{"formula": "orthorhombic Ge1 O8 Sn3", "sg": "#65", "xc": "MACE-MPA-0 (machine-learned potential)", "volume per atom [Å³ per atom]": 11.8}
{"formula": "orthorhombic tridymite (SiO2)", "sg": "C2221", "case": "+3% uniaxial strain along [010]", "xc": "r2SCAN", "volume per atom [Å³ per atom]": 15.2, "experiment": "unstrained SiO2 (C2221): volume 15.08 Å³/atom (diffraction)"}
{"formula": "rhombohedral As6 Ga1 In6 N1", "sg": "#160", "xc": "GFN1-xTB (tight binding)", "volume per atom [Å³ per atom]": 25.8}
{"formula": "Ta3Nb3Br16", "sg": "Cm", "xc": "PBE+D3(BJ)", "volume per atom [Å³ per atom]": 25.2}